Calculated properties

HSE06 hybrid DFT predicts that FeLaN$_2$ (space group P3$_1$21, no. 152) has a calculated smallest direct gap of 2.73 eV. HSE06 hybrid DFT gives double perovskite NbScBa$_2$O$_6$ a calculated smallest direct gap of 4.23 eV and a calculated electronic band gap E$_g$ with SOC included of 4.20 eV. r²SCAN+rVV10 gives In$_3$MgTl$_3$Br$_8$ (space group R$\bar{3}$m, no. 166) a calculated smallest direct gap of 2.00 eV and a calculated electronic band gap E$_g$ with SOC included of 1.87 eV. r2SCAN meta-GGA gives orthorhombic As$_2$O$_5$ a calculated smallest direct gap of 2.52 eV. HSE06 hybrid DFT predicts that Ta$_4$GaTe$_6$Se$_2$ (space group Imm2, no. 44) has a calculated smallest direct gap of 0.62 eV. HSE06 hybrid DFT predicts that rock-salt PrN (remark: 4f levels left out) has a calculated smallest direct gap of 0.63 eV. When it is measured, the smallest direct gap is 1.03 eV (optical absorption edge). GW (G0W0 from r²SCAN) predicts that ZrCaN$_2$ (space group R$\bar{3}$m, no. 166) has a calculated smallest direct gap of 2.18 eV, a QP renormalization factor Z$_{VBM}$ of 0.75, a QP renormalization factor Z$_{CBM}$ of 0.80, a calculated electronic band gap E$_g$ with SOC included of 1.47 eV and a calculated min. direct gap (incl. SOC) of 2.16 eV. HSE06 hybrid DFT gives YCsSeS (space group P$\bar{3}$m1, no. 164) a calculated smallest direct gap of 3.41 eV, a calculated electronic band gap E$_g$ with SOC included of 2.41 eV and a calculated min. direct gap (incl. SOC) of 3.31 eV. HSE06 hybrid DFT predicts that Al$_2$MgB$_{28}$ (space group P1, no. 1) has a calculated smallest direct gap of 1.53 eV and a calculated electronic band gap E$_g$ with SOC included of 1.38 eV. HSE06 hybrid DFT gives Ag2Mg(SeO3)2 (space group C2/m) a calculated smallest direct gap of 3.63 eV and a calculated electronic band gap E$_g$ with SOC included of 3.61 eV. r²SCAN+rVV10 predicts that NbAlBr$_8$ (space group Cmcm, no. 63) has a calculated smallest direct gap of 1.76 eV. HSE06 hybrid DFT gives VLi$_4$I$_6$F (space group Cm, no. 8) a calculated smallest direct gap of 1.94 eV and a calculated electronic band gap E$_g$ with SOC included of 1.73 eV.